YF3(010), reaction Y* + F* + Sn(acac)2(g) → Y(acac)* + SnF(acac)(g) at a top Y atom (originally bonded to 8 F), 1.66 nm² cell / ωB97M-V//r2SCAN+rVV10 (remark: not checked against measurements) / reaction energy of the ligand's uptake: -0.33 eV
wurtzite GaN doped with 33.3% Lu on the cation sites, (0001) film, biaxial strain ε = -1%, one quasi-random cation arrangement in a Ga32Lu16N48 cell / DFT (PBEsol) (remark: not checked against measurements) / kt2 (electromechanical coupling): 6.8 %
Si44O66 model of amorphous SiOₓ with x = 1.5, reaction Si-O + HF → Si-F + H-O of one molecule with one Si-O bond, at one 1.65 Å bond picked for a low product, with the attacked Si bonded to 2 O and 2 Si, and the leaving O to 2 Si at an angle of 153° to the bond / r2SCAN+rVV10 (remark: not checked against measurements; the glass is a bond-switching model) / pre-reaction complex (PRC) formation energy from the free gas molecule and the empty glass host: -0.43 eV
InAl7N8 in Cm, Au on Al's site, an ordered alloy, on the 4b site with 4 N neighbours at a mean 1.90 Å, with the pure elements as reservoirs / hybrid DFT (HSE06) (remark: not checked against measurements) / defect formation energy at mid-gap: 7.78 eV / preferred defect charge q with the electron chemical potential at mid-gap: -1 e / E_f(q = -1, EF = E_VBM): 10.05 eV / E_f(q = -2, EF = E_VBM): 12.73 eV
diamond cubic Si in Fd-3m, Zn on Si's site next to interstitial Cu, in its lowest form at each charge / DFT (r2SCAN) (remark: the spin is unsure) / defect relaxation volume in charge state +1 at EF = E_VBM: 7.3 Å3 / relaxation volume for q = +1, EF at the CBM: 4.5 Å3 / dΔE_f/dε for (001) in-plane biaxial strain (positive in tension), q = +1, εF = 0 at the VBM: -56 meV/% / strain sensitivity of the defect formation energy under [110] uniaxial tensile stress, signed minimum over orientations (q = +1, Fermi level at VBM): -61 meV/% / maximum strain derivative of the defect formation energy over orientations, uniaxial tension along [110], charge state +1, Fermi level at the VBM: 8 meV/%
a-InGaZnO4 at a low density of 4.75 g/cm³, In atom (bonded to 5 O at 2.01 to 2.42 Å), melt-quench model no. 5, without defects / r2SCAN with semicore states (remark: such values missed their lab check, which had only other elements; a learned potential made the glass) / ¹¹⁵In C_Q: 304 MHz
the reaction Al(N(CH3)2)* + H* → Al* + HN(CH3)2* on Al/Ir-terminated IrAl(110) / optB88-vdW//rev-vdW-DF2 (remark: the same calculation in rev-vdW-DF2 missed its lab check; the saddle has no imaginary mode on a rigid slab; the saddle is only one stage's, and another may be higher; DFT didn't follow the whole path) / reaction barrier referenced to the separately adsorbed reactants: 1.25 eV
Al2Cu in I4/mcm, argon trapped by the aluminum vacancy, Ar next to 11 Al and 4 Cu, including the vacancy's formation, Ar taken from Ar gas, removed Al referred to the pure element / DFT (r2SCAN) (remark: not checked against measurements) / E_sol (no ZPE): 5.00 eV / E_sol (with ZPE): 5.04 eV
PdLi in P-6m2 / DFT (PBEsol) / cell length a: 2.7418 Å / cell length c: 4.1452 Å; vs experimental value: a = 2.767, c = 4.131 Å (diffraction)
gas-phase ion-pair formation e⁻ + P(OEt)2 → P(OEt)⁻ + OEt⁺ (rearranged) + e⁻ / CCSD(T)//ωB97X-D3(BJ) (remark: not checked against measurements) / Eth (thermochemical, 0 K): 9.25 eV
Si40O70 model of amorphous SiOₓ with x = 1.75, one H2 molecule, passing through a ring of 10 Si and 9 O at one periodic cell's bottleneck, centred 2.15 Å from the nearest atom of the undisturbed structure, closest contact 2.30 Å between H of the gas and O of the glass / rev-vdW-DF2 on r2SCAN+rVV10 geometries (remark: not checked against measurements; the glass is a bond-switching model) / permeation energy barrier ΔE_perm (top of the easiest pathway through the glass, with the free gas as zero): 0.45 eV / percolation barrier for diffusion through the glass, measured from the deepest site: 0.60 eV
gaseous [InMe2(NEt2)]2 / PBE0-D3(BJ) / interatomic distance between the central indium atom and the carbon atom of the ligand: 2.163 Å / interatomic distance between the central indium atom and the nitrogen atom of the ligand: 2.245 Å / intrinsic atomic orbital (IAO) charge of the central In atom: 0.92 e / q_Bader(In), central atom: 1.38 e / interatomic distance between the two central atoms: 3.280 Å
monoclinic HfO2, point defect Os_Hf, spin magnetic moments of 1 and 0 μB in charge states -3 and -4, respectively, metastable in charge state -3 / HISS (remark: one charge is never the lowest (negative U); this method missed its lab check) / (3-/4-) CTL above the VBM: 5.10 eV / (3-/4-) CTL below the CBM: 1.47 eV
the second transition state in the aqueous oxidation of the Si-Ge bond of SiH2F-GeH3 (a cluster model of SiGe) by H2O2, 3 further explicit waters, etchant at 1 mol/L, multistep oxidation; at this point: Ge-O forms, Si-Ge breaks, O-O breaks and 2 H transfers / ωB97M-V/SMD//B3LYP-D4 / Wiberg index of the scissile Si–Ge bond to the leaving group: 0.67 / IAO atomic charge at the Si centre: 1.12 e / IAO partial charge of the leaving germanium atom: 0.09 e
gaseous CuF / ωB97M-V//PBE0-D3(BJ) / ground-state 2S+1: 1
dissociative electron attachment to gas-phase Fe(CO)4(NH3) producing Fe(CO)3(NH3)⁻ and CO / PBE0-D3(BJ)//ωB97X-D3(BJ) (remark: not checked against measurements; the double hybrid and the other functionals disagree) / Eth (thermochemical, 0 K): 0.48 eV